Simulation summary

| Compound | Space group | System | experimental value | Theory | Remark | Result |
|---|---|---|---|---|---|---|
| Y2PtSi3 | P6/mmm | Co on the Pt site, 1 of 4 replaced | - | HSE06 | doubtful: it includes the strain energy of another functional's geometry | substitution energy 2.3 eV |
| Cu4ZnCdSn2S8 | C2 | - | - | HSE06 | - | volume 21 Å³/atom |
| ScCuGa2 | Cmcm | Pt on the Cu site, 1 of 8 replaced | - | PBEsol | - | substitution energy -1.6 eV |
| D019 MoCo3 | P6_3/mmc | Cd on the Mo site, 1 of 6 replaced | - | r²SCAN+rVV10 | - | density of states within about 0.4 eV of the Fermi level 0.877 states/eV per atom; spin polarisation near the Fermi level -27.39 %; net spin moment of the cell 15.79 μB; largest spin moment on one atom 1.359 μB |
| BiO2 | P-1 | - | BiO2 (monoclinic, C2/c): optical gap 2.0 eV (powder, UV-Vis diffuse reflectance) | HSE06 | - | calculated widest gap near the Fermi level 2.262 eV; calculated gap between filled and empty levels 2.262 eV |
| LaHfP2 | R-3m | neutral Hf antisite on the La site, 28-atom supercell, referenced to the pure elements | - | PBEsol | - | formation energy 1.4 eV |
| Y2Ni4Ge3Si | P-4m2 | Au on the Ni site (site 2 of 3), 1 of 16 replaced | - | GAM | - | density of states within about 0.4 eV of the Fermi level 0.528 states/eV per atom |
| CaCo2SiP | I4mm | neutral Si vacancy, 25-atom supercell, referenced to the pure elements | - | TM | doubtful: it includes the strain energy of another functional's geometry | formation energy 3.2 eV |
| Sn4GeTe5 | I4 | (100) surface, 19.7 Å film | - | HSE06 | - | surface energy 0.2 J/m2 |
| CsCdCl2Br | P4/mmm | - | - | PBEsol | - | lattice constant a 5.218 Å; lattice constant c 5.460 Å |
| LaRuGe | P4/nmm | (100) surface, 17.2 Å film | - | PBEsol | - | calculated band gap 0.0 eV |
| (001) Cs2Po5 surface | C2/m | 15.9 Å thick layer | - | r²SCAN | - | ionization potential 3.3 eV |
| VRh3 | Pm-3m | Zr on the vanadium site, 1 of 8 replaced | - | TM | - | density of states within about 0.4 eV of the Fermi level 0.720 states/eV per atom |
| (001) PtS2 surface | Fd-3m | 10.0 Å thick layer | - | HISS+SOC | - | ionization potential 6.5 eV |
| Cu3AgHg2Si2S8 | P1 | - | - | PET-OMat-S (machine-learned potential) | - | shear modulus (Hill average) 24.00 GPa; Young's modulus (Hill average) 64.22 GPa; highest zone-centre vibration of the computed cell 493.4 cm⁻¹; energy of mixing from Cu2HgSiS4 and Ag2HgSiS4 in the Pmn21 structure 6.238 meV/atom; Poisson's ratio (Hill average) 0.338; longitudinal speed of sound in a polycrystal 4.365 km/s |
| CdZn3S4 | P-4m2 | - | Cd0.25Zn0.75S (alloy, P63mc): band gap 3.2 eV (film, optical absorption) | HSE06 | - | calculated widest gap near the Fermi level 2.854 eV; calculated gap between filled and empty levels 2.854 eV |
| Hf3S5Te | P31m | 2D sheet, number of layers: 1 | - | mBEEF | - | electron effective mass 0.44 m_e |
| SbSe2 | P-3m1 | sheet, 3 layers | - | vdW-DF2 | - | density of states within about 0.2 eV of the Fermi level 0.815 states/eV per atom |
| Mg2CdS2Se | Cmc2_1 | - | - | SCAN0 | - | reflectance at 589 nm 12.05 %; refractive index at 589 nm 2.063; extinction coefficient at 589 nm 0.000; refractive index at 193 nm 2.560; extinction coefficient at 193 nm 0.864 |
| AgNCO | Cmcm | neutral Ag interstitial, 32-atom cell, from the pure elements | - | r²SCAN+D3(BJ) | - | formation energy 2.1 eV |
| (10-10) ZrNb2CN2 surface | P-3m1 | 8.2 Å thick layer | - | r²SCAN | - | density of states within about 0.2 eV of the Fermi level 0.319 states/eV per atom |
| wurtzite ZnSe | P63mc | Si substituting for Se, 1 in 18 | - | PBEsol | doubtful | net spin moment of the cell 0.250 μB; largest spin moment on one atom 0.054 μB |
| Al4SnSiSe2 | I-4 | - | - | PET-OMAD-S+D3(BJ) (machine-learned potential) | - | volume 24 Å³/atom |
| Cs2Rb2Cd4Sb3As | I4mm | - | - | HSE06 | doubtful | calculated band gap 0.3 eV |